Simulation summary

## ordered Zn₀.₅Cd₀.₅CN₂ (space group R3̄m, rhombohedral), (1,1) superlattice
PET-OMat-S (machine-learned potential) results
V/N: 12 Å³ per atom

## Gd₅In intermetallic (space group P4/mmm, tetragonal)
HISS results
remark: doubtful: it relaxed to a cell whose proportions differ from the given one's by over 8%
V/N: 33 Å³ per atom

## NiPd₃In₂ intermetallic (space group P3̄m1, trigonal)
HISS results
V/N: 16 Å³ per atom

## fcc Ag, biaxial ε∥ = +1.5%, (110) plane
PBEsol results
V/N: 17 Å³ per atom
expt.: unstrained Ag (Fm-3m): volume = 17.05 Å³/atom (293 K, diffraction)

## strontium thorium lithium telluride (Sr₂ThLi₂Te₅) (space group C2/m, monoclinic)
r2SCAN+SOC results
V/N: 33 Å³ per atom

## ordered In₀.₂₅Al₀.₇₅Sb₀.₂₅As₀.₇₅ (space group P3m1, trigonal)
PET-OMat-S (machine-learned potential) results
V/N: 27 Å³ per atom

## IrNi (space group P4/mmm)
r²SCAN results
V/N: 12 Å³ per atom

## Al₇PAs₅Sb (space group R3m, rhombohedral)
r²SCAN results
V/N: 23 Å³ per atom

## calcium scandium antimonide (CaScSb) (space group P4/nmm, tetragonal)
r²SCAN results
V/N: 27 Å³ per atom

## Cs3RbSb2F10 (space group Amm2)
r²SCAN results
V/N: 21 Å³ per atom

## Cs2PtCl2Br2 (space group Pmm2), -3% biaxial strain in the (001) plane
PET-OMAD-S (machine-learned potential) results
V/N: 37 Å³ per atom

## LiTaO2 (space group P63/mmc)
PBEsol results
V/N: 9 Å³ per atom

## Hf₂GeS₄Se₂ (space group Cm, monoclinic), -0.5% strain applied along the [010] axis
LDA results
V/N: 22 Å³ per atom

## ordered PbSi₀.₅Ge₁.₅ (space group Cm, monoclinic)
r2SCAN+SOC results
V/N: 28 Å³ per atom

## palladium telluride (Pd₃Te₂) (space group R32, rhombohedral)
r²SCAN results
V/N: 22 Å³ per atom

## lithium ruthenium fluoride (LiRuF₆) (space group P312, trigonal), biaxial ε∥ = +1.2%, (0001) plane
r2SCAN-L results
V/N: 12 Å³ per atom

## magnesium hafnium zirconium nitride (Mg₃Hf₄Zr₂N₃) (space group P1̄, triclinic)
HSE06 results
V/N: 17 Å³ per atom

## MgYScHfO6 (space group R3), -1.2% biaxial strain in the (0001) plane
MACE-MPA-0+D3(BJ) (machine-learned potential) results
V/N: 12 Å³ per atom

## ordered In₁.₅Al₀.₅O₃ (space group R3, rhombohedral)
MACE-MPA-0 (machine-learned potential) results
V/N: 12 Å³ per atom

## Ca3SnF2 (space group Cmcm)
r²SCAN results
V/N: 23 Å³ per atom

## TaVNbRu intermetallic (space group P4mm, tetragonal)
mBEEF results
V/N: 15 Å³ per atom

## ordered Na₀.₅Li₀.₅SnF₃ (space group R3, rhombohedral)
MS0 results
V/N: 15 Å³ per atom

## hcp Ru
PBEsol results
V/N: 13 Å³ per atom
expt.: volume = 13.55 Å³/atom (diffraction)

## KHF₂ (space group R3̄m, rhombohedral)
SCAN+rVV10 results
V/N: 16 Å³ per atom
expt.: KHF2 (I4/mcm): volume = 13.68 Å³/atom (diffraction)